{"compound": "tetragonal CaO₂ (calcium oxide)", "space_group": "I4/mmm, no. 139", "method": "GW (G₀W₀@PBE)", "calculated Eg (direct) [eV]": 5.908}
{"compound": "monoclinic TaW₃S₈ (tantalum tungsten sulfide)", "space_group": "Cm, no. 8", "system": "under biaxial strain of -1% in the (100) plane", "method": "PBE", "remark": "doubtful", "N(E) within ~0.4 eV of EF [states/eV per atom]": 0.235}
{"compound": "hexagonal InS (indium sulfide)", "space_group": "P6̄m2, no. 187", "system": "lattice fixed to that of InSe", "method": "PET-OMat-S+D3(BJ) (machine-learned potential)", "elastic constant C44 [GPa]": 6.01}
{"compound": "tetragonal Mn-Fe-Pt-Ni compound MnFePtNi", "space_group": "P4mm, no. 99", "method": "MACE-MPA-0 (machine-learned potential)", "volume per atom [Å³/atom]": 13.5}
{"compound": "monoclinic SnPbCd₂Zn₄Te₈", "space_group": "Pm, no. 6", "system": "(010) plane strained biaxially by +2.4%, remaining dimensions unchanged", "method": "revTPSS", "calculated Eg [eV]": 0.99}
{"compound": "hexagonal CsHgBr₃ (cesium mercury bromide)", "space_group": "P6₃/mmc, no. 194", "method": "HSE06@PBE", "calculated Eg (direct) [eV]": 2.744, "observed": "CsHgBr3 (trigonal noncentrosymmetric, P32): band gap = 3.0 eV (powder, UV-vis diffuse reflectance)"}
{"compound": "orthorhombic Li₂Mn₂Si₂O₇", "space_group": "Ama2, no. 40", "method": "PBE+U", "largest atomic spin magnetic moment [Bohr magnetons]": 4.640}
{"compound": "trigonal ordered Si₀.₅Ge₀.₅", "space_group": "P3m1, no. 156", "method": "LDA", "volume per atom [Å³/atom]": 20.8}